| crystal | symmetry | experimental value | theory | remark | result |
|---|---|---|---|---|---|
| monoclinic InKSe2 | C2/c, monoclinic | - | r2SCAN+D3 | - | lattice constant a 11.453 Å; lattice constant b 11.441 Å; lattice constant c 15.578 Å; cell angle β 100.78 degrees |
| 1T-Se2Ti | - | - | vdW-DF3-opt2 | - | bulk modulus 41 GPa |
| CoP3 | Im-3 | - | revPBE | - | elastic constant C33 305 GPa; elastic constant C44 110 GPa; elastic constant C66 110 GPa |
| cubic Al20LaTi2 | Fd-3m, cubic | volume 17.52 Å³/atom (298 K, diffraction) | HSE06+D3 | - | volume 16.4 Å³ per atom |
| wolframite-type O4WZn | - | static permittivity 16.6 | revPBE | - | static dielectric constant 22.6 |
| rhombohedral B4C | R-3m | - | PBEsol, at 300 K with vibrations, on the crystal relaxed again in that | - | volume 7.4 Å³ per atom |
| sylvanite AgAuTe4 | - | highest zone-centre phonon 158 cm⁻¹ (300 K, polarized Raman) | OFR2 | without LO-TO splitting | highest zone-center phonon frequency 171 cm⁻¹ |
| hexagonal GaN | - | C33 398 GPa (wurtzite, single crystal, bulk), C44 101 GPa (wurtzite), C66 123 GPa (give or take 10) | r2SCAN0 | - | elastic constant C33 428 GPa; elastic constant C44 106 GPa; elastic constant C66 123 GPa |
| fcc Ir | - | - | B3LYP | - | elastic constant C33 583 GPa |
| xenotime O4PY | - | - | B3LYP | - | highest phonon at Γ with LO-TO splitting 1176 cm⁻¹ |
| monoclinic EuKPSe4 | P2_1/m, monoclinic | volume 29.30 Å³/atom (173 K, diffraction) | r2SCAN+D4 | - | volume 28.9 Å³ per atom |
| 2-MnP4 | - | a = 5.861, b = 5.104, c = 5.836 Å (diffraction, on the paper's own axes) | rev-vdW-DF2 | - | lattice constant a 5.108 Å; lattice constant b 5.824 Å; lattice constant c 5.856 Å; cell angle α 107.27 degrees; cell angle β 115.92 degrees; cell angle γ 93.90 degrees |